Simulation summary

As measured, In3Ni2 (P-3m1) at ambient pressure has a = 4.387, c = 5.295 Å (diffraction). PBEsol predicts that In3Ni2 [P-3m1, no. 164] (pressure: 8 GPa) has a length of lattice vector a of 4.258 Å, a cell length c of 5.190 Å, a crystallographic density Dx of 9.412 g/cc, an average nearest-neighbor distance ⟨dNN⟩ of 2.572 Å, a shortest Ni–neighbor distance in the first coordination shell of 2.567 Å and a longest Ni bond length in the first coordination shell of 2.868 Å. PBE+D3(BJ) gives MoSTe [R3m] a length of lattice vector a of 3.324 Å, a cell length c of 18.94 Å, a crystallographic density Dx of 7.027 g/cc, an average nearest-neighbor distance ⟨dNN⟩ of 2.515 Å, a shortest S–neighbor distance in the first coordination shell of 2.416 Å and a longest S bond length in the first coordination shell of 2.416 Å. PBE+D3(BJ) predicts that AuSbS2 [P4mm] (+2.4% uniaxial strain along [110]) has a length of lattice vector a of 4.925 Å, a cell length c of 3.580 Å, a crystallographic density Dx of 7.325 g/cc, an average nearest-neighbor distance ⟨dNN⟩ of 2.527 Å, a shortest Sb–neighbor distance in the first coordination shell of 2.701 Å and a longest Sb bond length in the first coordination shell of 2.701 Å. PBE predicts that NiNbSi4 [F222, no. 22] has a length of lattice vector a of 4.609 Å, a b-axis lattice constant of 8.071 Å, a cell length c of 8.964 Å, a crystallographic density Dx of 5.258 g/cc, an average nearest-neighbor distance ⟨dNN⟩ of 2.601 Å and a shortest Si–neighbor distance in the first coordination shell of 2.594 Å. When Fe2Sr3O5Br2 (I4/mmm) is measured, a = 3.96, c = 25.425 Å (powder XRD). PBE+D3(BJ) gives Fe2Sr3O5Br2 [I4/mmm, no. 139] (remark: not the ground state) a length of lattice vector a of 3.917 Å, a cell length c of 25.61 Å, a crystallographic density Dx of 5.193 g/cc, an average nearest-neighbor distance ⟨dNN⟩ of 2.303 Å, a shortest Sr–neighbor distance in the first coordination shell of 2.531 Å and a longest Sr bond length in the first coordination shell of 2.866 Å. PBEsol gives SnPb2Se3 [I4/mmm, no. 139] a length of lattice vector a of 4.279 Å, a cell length c of 18.16 Å, a crystallographic density Dx of 7.695 g/cc, an average nearest-neighbor distance ⟨dNN⟩ of 2.997 Å, a shortest Sn–neighbor distance in the first coordination shell of 2.969 Å and a longest Sn bond length in the first coordination shell of 3.025 Å. In experiments on CsSO2F (Pnma), a = 7.91, b = 6.661, c = 7.989 Å (powder, on the paper's own axes). PBEsol predicts that alpha-CsSO2F [Pnma] (-3% biaxial strain in the (001) plane) has a length of lattice vector a of 8.600 Å, a b-axis lattice constant of 6.129 Å, a cell length c of 8.033 Å, a crystallographic density Dx of 3.388 g/cc, an average nearest-neighbor distance ⟨dNN⟩ of 1.845 Å and a shortest F–neighbor distance in the first coordination shell of 1.752 Å. PBE gives ZrTi3O8 [Cm] (+1.6% biaxial strain in the (100) plane) a length of lattice vector a of 12.40 Å, a b-axis lattice constant of 3.884 Å, a cell length c of 6.851 Å, a crystallographic density Dx of 3.830 g/cc, an average nearest-neighbor distance ⟨dNN⟩ of 1.891 Å and a shortest O–neighbor distance in the first coordination shell of 1.779 Å. PBE+D3(BJ) predicts that CdSnCu2O4 [C2] has a length of lattice vector a of 7.835 Å, a b-axis lattice constant of 7.961 Å, a cell length c of 7.837 Å, a crystallographic density Dx of 5.737 g/cc, an average nearest-neighbor distance ⟨dNN⟩ of 2.010 Å and a lattice angle β of the conventional cell of 90.19 °. PBE+U gives Fe2SeO6 [P321] a length of lattice vector a of 8.402 Å and a cell length c of 4.597 Å. PBE predicts that Mg2SSe [R3m] (at 3 GPa) has a length of lattice vector a of 4.054 Å, a cell length c of 19.90 Å, a crystallographic density Dx of 2.807 g/cc, an average nearest-neighbor distance ⟨dNN⟩ of 2.455 Å and an average nearest-neighbor distance at the 4-coordinate Mg site of 2.486 Å. PBEsol gives Cu2InAlO4 [C2/m] (+0.5% uniaxial strain along [100]) a length of lattice vector a of 11.56 Å, a b-axis lattice constant of 3.044 Å, a cell length c of 5.405 Å, a crystallographic density Dx of 5.879 g/cc, an average nearest-neighbor distance ⟨dNN⟩ of 1.889 Å and a shortest Al–neighbor distance in the first coordination shell of 1.912 Å. PBEsol predicts that Cs2PNO6 [Pm] (-2% biaxial strain in the (100) plane) has a length of lattice vector a of 5.192 Å, a b-axis lattice constant of 5.883 Å, a cell length c of 7.535 Å, a crystallographic density Dx of 3.068 g/cc, an average nearest-neighbor distance ⟨dNN⟩ of 1.701 Å and a shortest Cs–neighbor distance in the first coordination shell of 2.988 Å. PBEsol gives Al2PAs [P3m1] a length of lattice vector a of 3.934 Å, a cell length c of 6.463 Å, a crystallographic density Dx of 3.065 g/cc, an average nearest-neighbor distance ⟨dNN⟩ of 2.395 Å, a shortest Al–neighbor distance in the first coordination shell of 2.378 Å and a longest Al bond length in the first coordination shell of 2.463 Å. PBE predicts that ZrTiSi2 [Pmn21] (-1.5% biaxial strain in the (001) plane) has a length of lattice vector a of 3.672 Å, a b-axis lattice constant of 6.670 Å, a cell length c of 5.224 Å, a crystallographic density Dx of 5.069 g/cc, an average nearest-neighbor distance ⟨dNN⟩ of 2.524 Å and a shortest Si–neighbor distance in the first coordination shell of 2.421 Å. PBEsol gives Ag3Ca3SbPAs [P-6, no. 174] (-0.5% (0001) biaxial strain) a length of lattice vector a of 7.122 Å, a cell length c of 4.321 Å, a crystallographic density Dx of 5.874 g/cc, an average nearest-neighbor distance ⟨dNN⟩ of 2.780 Å, a shortest Sb–neighbor distance in the first coordination shell of 2.802 Å and a longest Sb bond length in the first coordination shell of 3.109 Å.